Calculated properties

Experimentally, SiO2 (P42/mnm) at ambient pressure has an optical gap of 8.75 eV (single crystal, 290 K, optical absorption threshold).
Task: estimate the LDA (VWN) result for stishovite (SiO2) (P42/mnm) (at 1.5 GPa).
Answer: computed smallest direct gap 5.088 eV

Task: estimate the PBE result for a 2D form of B2 In1 N3 (uniaxially strained in-plane by +3%, normal to a shortest lattice vector).
Answer: computed smallest direct gap 3.050 eV

Q: What does HSEsol give for O4 Si1 Sn1 (#65) ((010) biaxial strain, ε = -1.2%)?
A: The computed smallest direct gap is 4.296 eV.

Q: What does HSE06 give for O6 Sn1 Sr2 Ti1 (#123) (in the Sr2SnZrO6 lattice)?
A: The computed smallest direct gap is 3.312 eV.

Task: estimate the HSE06@PBE result for Mg3 S8 Zn5 (#6).
Answer: computed smallest direct gap 3.688 eV

Task: estimate the HSE06 result for a 2D form of Mo1 S4 W1.
Answer: computed smallest direct gap 2.233 eV

Experiment gives Al0.5In0.5N (alloy, wurtzite, P63mc) an optical gap of 2.56 eV (film, sputtered on sapphire, degenerate n-type 10^20-10^21 cm-3, Burstein-Moss shifted).
Task: estimate the r2SCAN result for Al1 In1 N2 (#31) (under biaxial strain of +3% in the (001) plane, other dimensions fixed).
Answer: computed smallest direct gap 1.196 eV

Q: What does LAK give for C1 In2 K1 P1 (#99) (under biaxial strain of -2.25% in the (110) plane, other dimensions fixed)?
A: The computed smallest direct gap is 0.743 eV.

Task: estimate the B3LYP result for Al2 O6 Sc1 Y1 (#164).
Answer: computed smallest direct gap 6.475 eV

Task: estimate the GW (G0W0@LDA) result for KCuTiN2 (P-4m2) (+1% biaxial strain in the (001) plane).
Answer: computed smallest direct gap 2.076 eV

When AlP (F-43m) is measured, the smallest direct gap is 3.6 eV (298 K, at zone centre).
Task: estimate the HSE06 result for 2H-AlP.
Answer: computed smallest direct gap 3.172 eV

Task: estimate the PBE result for Al1 Bi2 O6 Sc1 (#123).
Answer: computed smallest direct gap 0.946 eV

Q: What does PBE give for HgZnS2 (P63mc) (+1.5% uniaxial strain along [1-100])?
A: The computed smallest direct gap is 0.317 eV.

Q: What does PBEsol give for Cd1 Hg1 Mg1 Te3 (#156)?
A: The computed smallest direct gap is 0.272 eV.

Q: What does WC give for Ge1 O4 Sn1 (#13)?
A: The computed smallest direct gap is 1.004 eV.

Experimentally, unstrained Ag2O (Pn-3m) has a band gap of 1.4 eV.
Q: What does B3LYP give for cubic Ag2O (Pn-3m) (-1.6% biaxial strain in the (001) plane)?
A: The computed smallest direct gap is 1.537 eV.

In the lab, unstrained BaSnO3 (cubic perovskite, Pm-3m) shows a smallest direct gap of 3.5 eV (approximate).
Task: estimate the HSE06 result for cubic BaSnO3 ((110) biaxial strain, ε = +2.4%).
Answer: computed smallest direct gap 1.873 eV

As measured, YN (Fm-3m) has a smallest direct gap of 1.45 eV (powder, optical absorption edge).
Q: What does GW (G0W0@PBE) give for rock-salt YN?
A: The computed smallest direct gap is 1.091 eV.

Experimentally, MgZnO2 (alloy, P63mc) has a band gap of 4.5 eV (film).
Q: What does PBEsol give for MgZnO2 (P3m1) (at 10 GPa)?
A: The computed smallest direct gap is 1.863 eV.

Task: estimate the PBE result for Br8 F1 N1 Tl12 (#83) (+4.5% [001]/[100] shear strain).
Answer: computed smallest direct gap 1.065 eV

In experiments on Al1 N1 (F-43m), the smallest direct gap is 5.93 eV (film, spectroscopic ellipsometry).
Q: What does B3PW91 give for Al1 N1 (#187)?
A: The computed smallest direct gap is 3.278 eV.

Experiment gives unstrained MgSiO3 (enstatite, Pbca) a band gap of 8.8 eV (300 K, normal-incidence specular reflectance).
Q: What does r2SCAN give for akimotoite (MgSiO3) ((0001) biaxial strain, ε = +1.5%)?
A: The computed smallest direct gap is 6.729 eV.

Q: What does HSEsol give for C2 Si1 Ti1 (#8) ((001) biaxial strain, ε = +1.6%)?
A: The computed smallest direct gap is 1.642 eV.

Task: estimate the HSE06@PBE result for W3MoSe8 (P-6m2) (-3% biaxial strain in the (0001) plane, other dimensions held).
Answer: computed smallest direct gap 2.109 eV

Q: What does HSE06@PBE give for a sheet of GaS (-0.8% uniaxial strain in its plane, at right angles to a shortest lattice vector)?
A: The computed smallest direct gap is 3.497 eV.

Q: What does HSE06 give for Ca1 O6 Pb1 Sn2 (#123)?
A: The computed smallest direct gap is 4.343 eV.

Task: estimate the HSE06@PBE result for N2 O1 Zr2 (#1) ([001] axis strained uniaxially by -4.5%).
Answer: computed smallest direct gap 3.135 eV

Q: What does HSE06@PBE give for La1 Na1 O6 Pb2 (#121) (in the NaLaSn2O6 lattice)?
A: The computed smallest direct gap is 1.274 eV.

Q: What does HSEsol give for Al1 N2 Y1 (#8) (in the InAlN2 lattice)?
A: The computed smallest direct gap is 3.375 eV.

Q: What does HSE06 give for a 2D form of Mo1 Se4 W1 (uniaxial strain of +2.25% parallel to the shortest primitive vector, no Poisson relaxation)?
A: The computed smallest direct gap is 2.004 eV.

Task: estimate the PBE result for Hf1 O4 Zr1 (#115).
Answer: computed smallest direct gap 4.386 eV

Task: estimate the PBE result for a sheet of Bi4SeTe5 (+2% uniaxial strain along a shortest lattice vector).
Answer: computed smallest direct gap 1.119 eV